Ta2BaAs2O11 (R-3m) / HSE06 / computed Eg 4.42 eV
MgBi2O6 (P-31m) / r2SCAN0 / computed Eg 3.14 eV [experiment: MgBi2O6 (P42/mnm): optical gap 1.8 eV (at an unstated temperature, on a degenerate n-type polycrystal)]
KNa2PO3S (Cm), -0.5% biaxial strain in the (001) plane / HSE06 / computed Eg 5.44 eV
ordered Mg0.75Hg0.25Se (P-43m), (111) in-plane biaxial strain of +1.6% / HSE06 / computed Eg 2.13 eV
In2OTe2 (I4_1md) / HSE06 / computed Eg 1.18 eV
NbKTe2 (P-6m2) / HSE06 / computed Eg 0.92 eV
NbLaS4 (C2/c) / MS2 / computed Eg 0.75 eV
ScTiMn4 (F-43m) / HSE06 (remark: doubtful) / computed Eg 0.00 eV